DFT results

Crystal, Symmetry, Case, Theory, Remark, Result, expt.
Y3Co7Ni2, R-3m, -, HSE06, -, density of electronic states g(E) within roughly 0.4 eV on either side of the Fermi level 0.309 states/eV per atom; spin polarisation of the electronic states near the Fermi level 12.01 %; maximum local spin moment 2.020 μB, -
trigonal NiPd₄Co₅, "P3m1, trigonal", +2% [11̄00] uniaxial strain, LDA, -, density of electronic states g(E) within roughly 0.2 eV on either side of the Fermi level 1.027 states/eV per atom; spin polarisation of the electronic states near the Fermi level -68.10 %; maximum local spin moment 1.863 μB, -
cubic Kr, "Im3̄m, cubic", -, rVV10, -, atomic volume 43.1 Å³/atom, -
triclinic C₂₀H₁₃Br₂Sb, "P1̄, triclinic", -, rVV10, doubtful: it relaxed to a cell whose proportions differ from the given one's by over 8%, lowest zone-centre optic mode frequency (negative when imaginary) 24.69 cm^-1, -
monoclinic C₂₂H₁₈B₂, "P2₁/c, monoclinic", at 8 GPa, r2SCAN+D4, -, atomic volume 7.0 Å³/atom, "C22H18B2 (P21/c) at ambient pressure: volume 9.31 Å³/atom (108 K, diffraction)"
trigonal ZrHfSe₂Te₂, "P3̄m1, trigonal", "(0001) biaxial strain, ε = +0.5%", HSE06+D3(BJ), -, theoretical Eg^dir 0.966 eV, -
C6H8Cl6Cu2N4, P-1, "-2.4% biaxial strain in the (001) plane, other dimensions held", LDA, not the ground state, net magnetic moment μ 0.01 μB per atom, -
orthorhombic PbCsI₃, "Cmcm, orthorhombic", -, HSE06, -, theoretical Eg^dir 3.140 eV, -
Mg3Pb3Cu4In4, Cm, Cm order with 38% unlike pairs, r2SCAN, doubtful: it includes the strain energy of another functional's geometry, energy relative to the C2/m ordering with 100% unlike pairs 12.05 meV/atom, -
monoclinic Pb₂SnZn₆Sc₆, "C2/m, monoclinic", -, SevenNet-l3i5 (machine-learned potential), -, E_f -0.42 eV atom⁻¹, -
Sc3Au2Zn4, C2/m, -, PBEsol, -, E_f -0.56 eV atom⁻¹, -
Fe5Pt3, I-4m2, at 1.5 GPa, PBEsol+DMFT, -, theoretical energy band gap 0.00 eV, -
trigonal W₃NbS₃Se₅, "P3m1, trigonal", -, rev-vdW-DF2, -, density of electronic states g(E) within roughly 0.4 eV on either side of the Fermi level 0.269 states/eV per atom, -
monoclinic Ti₂Si₂O₇, "C2/m, monoclinic", +2.25% axial strain along [010] at fixed cross-section, HSE06, "doubtful: the run may have ended in a false, metastable or unconverged electronic or spin state", maximum local spin moment 0.878 μB, -
Mo2SnS2Se4, P3m1, -, LDA, -, atomic volume 20.7 Å³/atom, -
orthorhombic Zr₂SrBaO₆, "Imm2, orthorhombic", -2% [100] uniaxial strain, r2SCAN, -, theoretical Eg^dir 4.081 eV, -
tetragonal TiFe₄Si₃, "P4/mmm, tetragonal", "(001) biaxial strain, ε = -1%", MACE-MPA-0 (machine-learned potential), -, atomic volume 10.7 Å³/atom, -
monoclinic VTiO₄, "C2/m, monoclinic", -, PBEsol, -, net magnetic moment μ 0.17 μB per atom, -
monoclinic AlGaBP₃, "Cm, monoclinic", -, LDA, doubtful: it includes the strain energy of another functional's geometry, E_f -0.34 eV atom⁻¹, -
monoclinic C₁₆H₁₂S₂, "P2₁, monoclinic", -, r2SCAN+D3(BJ), doubtful: the cell isn't fully relaxed, electron effective mass m* 5.60 m_0, -
CsCl-type SrTe, Pm-3m, at 2 GPa, LDA, doubtful: the gap is so narrow that the bands may be crossed or inverted, theoretical energy band gap 0.08 eV, SrTe (Fm-3m) at ambient pressure: smallest direct gap 3.6 eV (optical spectroscopy)
orthorhombic BTe, "Fmm2, orthorhombic", [010]–[100] shear strain: +1.12%, HSE06, doubtful, electron effective mass m* 0.36 m_0, -
L21 AlNi₂V, -, -, RPA@PBEsol, doubtful: it includes the strain energy of another functional's geometry, E_f -0.39 eV atom⁻¹, -
tetragonal Fe₄V₃, "I4/mmm, tetragonal", "(001) biaxial strain, ε = -2%", PBEsol, doubtful, a-axis lattice constant 2.820 Å; unit-cell parameter c 19.98 Å; volumetric mass density 7.866 g/cc; mean nearest-neighbour (NN) spacing 2.425 Å; shortest Fe–neighbor distance in the first coordination shell 2.420 Å; distance from Fe to its farthest first-shell neighbor 2.957 Å, -
monoclinic C₂H₄N₂Se₂, "P2₁/c, monoclinic", -, CAM-B3LYP, -, theoretical Eg^dir 5.568 eV, -
trigonal TiTa₂Si₂C₅, "P3m1, trigonal", at 10 GPa, OFR2, -, density of electronic states g(E) within roughly 0.2 eV on either side of the Fermi level 0.353 states/eV per atom, -
Fe10CoPt, P-1, -, HISS, -, theoretical energy band gap 0.00 eV, -
cubic CaAg₂Ge, "Fm3̄m, cubic", -, vdW-DF-C09, -, E_f -0.27 eV atom⁻¹, -
orthorhombic MoIrO₅, "Amm2, orthorhombic", -, r2SCAN, -, atomic volume 13.1 Å³/atom, -
orthorhombic VNbMo₂Se₈, "Pmm2, orthorhombic", -, r2SCAN, doubtful: it includes the strain energy of another functional's geometry, E_f -0.80 eV atom⁻¹, -
cubic SnCo₂Hf, "Pm3̄m, cubic", -, r2SCAN, doubtful, density of electronic states g(E) within roughly 0.4 eV on either side of the Fermi level 0.219 states/eV per atom, -
Ti3AlN2, P63/mmc, -, LDA, doubtful: it includes the strain energy of another functional's geometry, E_f -1.67 eV atom⁻¹, -